We ran HSE06+D3 on eta-AuSn4 (#68) and found that its formation energy from the elements is -0.08 eV per atom. In experiments on AuSn4 (Aea2), the formation enthalpy is -39.5 kJ/mol (solution calorimetry).
We ran optB88-vdW on orthorhombic CsGdCdSe3 (#63) and found that its formation energy from the elements is -1.45 eV per atom.
We ran r²SCAN+rVV10 on K4Si23 clathrate and found that its formation energy from the elements is -0.04 eV per atom.
We ran BEEF-vdW on geikielite (MgTiO3) and found that its formation energy from the elements is -2.99 eV per atom. Experimentally, MgTiO3 (R-3) has a formation enthalpy of -3.258 eV/atom (powder, 298 K, quoted from thermochemical tables).
We ran r²SCANh on filled skutterudite CeFe4P12 (Im-3) and found that its formation energy from the elements is -0.51 eV per atom.
We ran BEEF-vdW on α-As2Te3 (C2/m) and found that its formation energy from the elements is 0.01 eV per atom. Measurements on it find a formation enthalpy of -37.7 kJ/mol (monoclinic, 298.15 K).
When M'-type YTaO4 is calculated with HSE06, corrected for spin-orbit coupling, the formation energy from the elements is -3.40 eV per atom. In the lab, YTaO4 (P2/c) shows a formation enthalpy of -2067 kJ/mol, or -3.571 eV/atom (M' monoclinic, powder, 298 K, oxide melt solution calorimetry with literature oxide enthalpies).
When perovskite KCoF3 (#221) is calculated with r²SCAN+U, the formation energy from the elements is -2.69 eV per atom.
We ran rev-vdW-DF2 on orthorhombic Ta3N5 and found that its formation energy from the elements is -1.18 eV per atom. Measurements on Ta3N5 (Cmcm) find a formation enthalpy of -849.8 kJ/mol (powder, high-temperature oxide melt drop solution calorimetry).
When tetragonal CeCoIn5 (#123) is calculated with B3LYP, the formation energy from the elements is -0.29 eV per atom.
When Cs2AgSbCl6 double perovskite (#225) is calculated with BEEF-vdW, the formation energy from the elements is -1.46 eV per atom.
We ran DFT (LDA) on Mo2S3 (P21/m) and found that its formation energy from the elements is -0.88 eV per atom. Measurements on it find a formation enthalpy of -387 kJ/mol, or -0.80224 eV/atom (298 K).
When CsYZnSe3 (Cmcm) is calculated with DFT-r2SCAN, the formation energy from the elements is -1.67 eV per atom.
When CsCl-type ZrCo is calculated with revPBE, the formation energy from the elements is -0.30 eV per atom. In experiments on ZrCo (Pm-3m), the formation enthalpy is -71.6 kJ/mol (298 K, direct synthesis calorimetry).
When berthierite (FeSb2S4) (#62) is calculated with r²SCAN+D4, the formation energy from the elements is -0.37 eV per atom. When it is measured, the formation enthalpy is -256.2 kJ/mol (298.15 K, critical compilation of equilibrium and calorimetric data).
When cubic HoIr (#221) is calculated with DFT-PBEsol, the formation energy from the elements is -0.82 eV per atom. Experiment gives it a formation enthalpy of -161 kJ/mol, or -0.836 eV/atom (298 K, high temperature calorimetry).
We ran DFT-PBEsol on tetragonal Nd10OSe14 (#142) and found that its formation energy from the elements is -2.02 eV per atom.
When ScNi2 (Fd-3m) is calculated with rev-vdW-DF2, the formation energy from the elements is -0.56 eV per atom. Experiment gives it a formation enthalpy of -129 kJ/mol (powder, direct synthesis calorimetry).
When cubic CaF2 (#225) is calculated with LAK, the formation energy from the elements is -4.35 eV per atom. Measurements on it find a formation enthalpy of -1228 kJ/mol (fluorite, 298.15 K).
When In6S7 (P21/m) is calculated with DFT-PBEsol, the formation energy from the elements is -0.55 eV per atom.
When cubic BeTe (#216) is calculated with revPBE, the formation energy from the elements is -0.37 eV per atom.
When cubic CoP3 (#204) (with r2SCAN cell and atomic positions) is calculated with RPA (remark: from ferromagnetic hcp Co), the formation energy from the elements is -0.48 eV per atom. Measurements on CoP3 (Im-3) find a formation enthalpy of -48.9 kcal/mol (298 K).
When Nb2CAs MAX phase (P63/mmc) is calculated with r²SCANh, the formation energy from the elements is -0.79 eV per atom.
When trigonal RbAg2SbS4 (#154) is calculated with DFT-PBEsol, the formation energy from the elements is -0.38 eV per atom.